DFT results

formula & symmetry & theory & remark & ΔHf [eV per atom] & expt. \\
\hline
monoclinic Au2HgSiSTe2Se & Cm & optPBE-vdW & - & -0.10 & - \\
tetragonal ordered Cd0.8Zn0.2Te & I-4 & r2SCAN meta-GGA & - & -0.56 & - \\
Ag12Sn2BiSb & I4/mmm & PET-OMAD-S (machine-learned potential) & - & 0.00 & - \\
triclinic In6AlGaSe6S2 & P1 & r2SCAN+D3(BJ) & - & -0.70 & - \\
orthorhombic In2AlP3 & Cmc2_1 & PET-OMat-S (machine-learned potential) & - & -0.34 & - \\
monoclinic Sr4CuPd3 & Pm & DFT-LDA & doubtful: it includes the strain energy of another functional's geometry & -0.40 & - \\
rhombohedral Ba3Ca3As4P2 & R32 & r2SCAN+rVV10 & doubtful: it includes the strain energy of another functional's geometry & -1.27 & - \\
MgCdZn3Te5 & Imm2 & r2SCAN+SOC & doubtful: it includes the strain energy of another functional's geometry & -0.64 & - \\
trigonal Ta3W2Mo & P3m1 & r2SCAN meta-GGA & - & -0.07 & - \\
monoclinic CaGa4 & C2/m & HSE06 hybrid DFT & doubtful: it includes the strain energy of another functional's geometry & -0.39 & - \\
monoclinic Nb3Mo2CrC6 & C2/m & HSE06 hybrid DFT & - & 0.00 & - \\
trigonal RhCoNiAl3 & P3m1 & DFT (PBEsol) & - & -0.74 & - \\
hexagonal MoRuGe & P-6m2 & rev-vdW-DF2 & doubtful: it includes the strain energy of another functional's geometry & -0.06 & - \\
RuCu8Al3 & P3m1 & MACE-MPA-0 (machine-learned potential) & - & -0.17 & - \\
monoclinic IrBiP & P2_1/c & DFT (PBEsol) & - & -0.41 & - \\
tetragonal TaWMo & I4mm & r2SCAN+SOC & - & -0.15 & - \\
monoclinic Fe3Ir8 & C2/m & MACE-MPA-0 (machine-learned potential) & - & -0.05 & - \\
Ca3PCl3 perovskite & - & PET-OMAD-S (machine-learned potential) & - & -2.07 & - \\
rhombohedral ordered CdS0.8Se0.2 & R-3m & r2SCAN+D4 & - & -0.77 & - \\
B2 ScZn & - & OFR2 & doubtful: it includes the strain energy of another functional's geometry & -0.39 & formation enthalpy = -83 kJ/mol, or -0.4301 eV/atom (298 K, high-temperature direct synthesis calorimetry) \\
monoclinic Al2B4AsP3Sb2 & Cm & revTPSS & doubtful: it includes the strain energy of another functional's geometry & 0.04 & - \\
tetragonal CaPt2AlGe & P4/nmm & DFT (PBEsol) & - & -0.92 & - \\
monoclinic In2Sb4S8ClF & Cm & r2SCAN+D3(BJ) & - & -0.74 & - \\
rhombohedral NaSmSe2 & R-3m & DFT (PBEsol) & - & -1.54 & - \\
monoclinic Cd3SnAt8 & Pm & HSE06 hybrid DFT & doubtful: it includes the strain energy of another functional's geometry & -0.87 & - \\
orthorhombic BaBiCuS3 & Cmcm & PET-OMat-S (machine-learned potential) & - & -0.92 & - \\
Zr6C5O & C2/m & DFT (PBEsol) & - & -1.30 & - \\
monoclinic Sr4Ni4Sn7Si & Cm & HSE06 hybrid DFT & - & -0.49 & - \\
orthorhombic ScAuGa & Pnma & r2SCAN meta-GGA & - & -0.82 & - \\
tetragonal RuNi8 & I4/mmm & r2SCAN meta-GGA & - & 0.04 & - \\
TaTiSi & P4/mbm & r2SCAN+SOC & - & -0.70 & - \\
monoclinic Zn2SnSe2S2 & P2 & HSE06 hybrid DFT & - & -0.66 & - \\